Calculated properties

We ran DFT-r2SCAN on Sb substituting for Si in Nb5Si3 in P63/mcm (1 in 12) and found that its near-Fermi-level density of states (DOS, window half-width ≈ 0.4 eV) is 0.569 states/eV per atom.

We ran r²SCAN+SOC on Al1 As1 Ga2 N2 in P3m1, trigonal and found that its near-Fermi-level density of states (DOS, window half-width ≈ 0.4 eV) is 0.095 states/eV per atom.

We ran DFT-PBEsol on neutral calcium on the barium site (CaBa) in As2 Ba2 Ca2 O1 in I4/mmm, tetragonal (35-atom cell, from the pure elements) and found that its E_form is 0.15 eV.

When a neutral Mg vacancy in MgCd2HgS4 in Pm (32-atom cell) is calculated with DFT-r2SCAN, the mean radial displacement of the defect's first coordination shell (positive outward) is -0.057 Å and the maximum host-atom displacement is 0.138 Å.

When a hafnium substitutional on yttrium (HfY) in Ge2 Ni1 Y1 Zn1 in I-4m2, tetragonal (1 in 5) is calculated with BEEF-vdW (remark: doubtful: it includes the strain energy of another functional's geometry), the energy of substitution is 1.76 eV.

When the (001) surface of PaCl4 in I41/amd (11.2 Å film) is calculated with DFT-HSE06, the theoretical energy gap is 2.10 eV.

We ran PET-OMat-S (machine-learned potential) on Ag3 Pd4 in I4/mmm, tetragonal and found that its cell volume per atom is 16.3 A^3/atom.

In experiments on Sc2 Se3 (Fddd), the band gap is 2.13 eV. When Sc2 Se3 in P21/m, monoclinic is calculated with DFT-r2SCAN, the theoretical energy gap is 1.32 eV.

When the (11-20) surface of CuGePSe in R3m (9.6 Å film) is calculated with DFT (LDA) (remark: doubtful: it includes the strain energy of another functional's geometry), the surface formation energy is 0.71 J/m².

When Nb4 Rh1 Ta3(110) surface in P4/mmm, tetragonal (4.6 Å film) is calculated with DFT-HSE06, the electron work function is 4.40 eV.

When a hafnium substitutional on zirconium (HfZr) in B1 In1 Ti2 Zr1 in P2/m, monoclinic (1 in 6) is calculated with GAM, the energy of substitution is 0.00 eV.

When a neutral Cd vacancy (site 2 of 2) in AgCd2GaS2Se2 in Pm (32-atom cell) is calculated with DFT-r2SCAN, the mean radial displacement of the defect's first coordination shell (positive outward) is -0.177 Å and the maximum host-atom displacement is 0.504 Å.

We ran HSE06+D3(BJ) on Cu2 S1 Sb2 Se1 Te2 in P2/m, monoclinic (remark: doubtful: it includes the strain energy of another functional's geometry) and found that its enthalpy of mixing ΔH_mix from the R-3m end members CuSbSeTe and CuSbSTe is 0.728 meV/atom.

We ran r²SCAN+SOC on Ag1 Au2 Cu1 In1 in R3m, rhombohedral (remark: doubtful: it includes the strain energy of another functional's geometry) and found that its heat of formation is 0.07 eV per atom.

When Al2O3 (phase not stated) is measured, the band gap is 8.8 eV (direct). When Rh2O3(II)-type Al2O3 is calculated with DFT-PBEsol, the theoretical energy gap is 5.50 eV.

When a zirconium substitutional on zinc (ZrZn) in cubic ZnTe (1 in 16) is calculated with BEEF-vdW (remark: doubtful: the moment doesn't fit the electron count, so bands are partly filled on this k-mesh), the net spin magnetisation per cell is 1.748 μ_B and the largest local magnetic moment (spin contribution) is 0.998 μ_B.

When As1 Cl1 Se1 in P21/m, monoclinic is calculated with MACE-MPA-0+D3(BJ) (machine-learned potential), the softest optical mode frequency at q = 0 (negative if unstable) is 52.82 cm-1.

We ran HISS on a lead substitutional on tantalum (PbTa) in 2H-TaS2 (1 in 8) (remark: doubtful: the cells may differ in a second way, such as a distortion that only some of them made, so their differences needn't come from the stated change) and found that its near-Fermi-level density of states (DOS, window half-width ≈ 0.4 eV) is 0.332 states/eV per atom.

We ran DFT-r2SCAN on Cl8 Cs3 I4 K1 Te2 in P-4m2, tetragonal and found that its strong-absorption onset (α = 10 μm⁻¹) is 2.310 eV, its optical reflectivity at a wavelength of 589 nm is 21.84 %, its 589 nm refractive index is 2.755, its Im(ñ) at 589 nm is 0.010, its 193 nm refractive index is 1.438 and its Im(ñ) at 193 nm is 0.185.

We ran HSE06+D3 on Sb6S3Se2Te4 in Cm and found that its theoretical energy gap is 0.53 eV.

As measured, undoped Sr3Ti2O7 (I4/mmm) has an optical gap of 3.22 eV (taken as an indirect gap, at an unstated temperature, by photocurrent spectroscopy). We ran DD-r²SCANH on a molybdenum substitutional on strontium (MoSr) (12-fold site) in Ruddlesden–Popper Sr3Ti2O7 in I4/mmm, tetragonal (16.7% Mo) and found that its theoretical maximum gap around the Fermi energy is 1.860 eV, its theoretical highest occupied to lowest unoccupied eigenvalue gap is 1.860 eV, its net spin magnetisation per cell is 2 μ_B and its largest local magnetic moment (spin contribution) is 1.667 μ_B.

We ran DFT-PBEsol on Au1 C2 Ga1 Ti4 in P-6m2, hexagonal and found that its stiffness matrix element C33 is 306.6 GPa, its stiffness matrix element C44 is 78.55 GPa, its VRH Poisson's ratio is 0.270, its polycrystalline P-wave velocity is 6.134 km/s, its transverse sound velocity vt of the polycrystalline aggregate is 3.445 km/s and its Debye temperature from elastic constants is 480.4 K.

When the neutral germanium vacancy (VGe) (site 1 of 3) in Ge1 Si1 in P-6m2, hexagonal (36-atom cell, Ge-rich) is calculated with DFT-PBEsol (remark: doubtful), the E_form is 3.12 eV.

When Ag2 Ga1 Ge1 Te4 in I-4, tetragonal is calculated with DFT-PBEsol, the near-Fermi-level density of states (DOS, window half-width ≈ 0.4 eV) is 0.313 states/eV per atom.

When Ru substituting for Fe (site 1 of 4) in Mn3Fe4 in R3m (25% Ru) is calculated with DFT-r2SCAN (remark: not the ground state; doubtful: the cells may be in different spin or electronic states, so their differences needn't come from the stated change), the near-Fermi-level density of states (DOS, window half-width ≈ 0.4 eV) is 0.861 states/eV per atom.

When neutral gallium on the silicon site (GaSi) in Ga2 Si1 Ta5 in Fmmm, orthorhombic (32-atom cell, from the pure elements) is calculated with BLYP (remark: doubtful: it includes the strain energy of another functional's geometry), the E_form is 0.79 eV.

We ran DFT-HSE06 on Li1 Se2 V1 in R3m, rhombohedral and found that its theoretical energy gap is 0.85 eV.

We ran DFT-PBEsol on Co2 Ge1 Hf3 Si2 in Cmc21, orthorhombic and found that its theoretical energy gap is 0.00 eV.

We ran DFT-r2SCAN on K6 Na6 Pt6 Sb1 Te11 in Cm, monoclinic and found that its largest local magnetic moment (spin contribution) is 0.248 μ_B.

We ran DFT-r2SCAN on the neutral yttrium vacancy (VY) in C2 Mn1 Ru1 Y1 in I-4m2, tetragonal (25-atom cell, from the pure elements) (remark: doubtful: it relaxed to a cell whose proportions differ from the given one's by over 8%) and found that its E_form is 2.12 eV.

We ran PBEsol+SOC on As2 Np1(100) surface in P4/nmm, tetragonal (5.9 Å film) and found that its electron work function is 3.93 eV.

When the (010) surface of AuSb in Pnma (7.6 Å film) is calculated with MS-PBEl, the electron work function is 4.47 eV.